Compound & Symmetry & Method & Average volume per atom [Å³ per atom] & measured \\
\hline
Rb4PbBr6 & R-3c & r2SCAN+rVV10 & 37.4 & volume 38.41 Å³/atom (diffraction) \\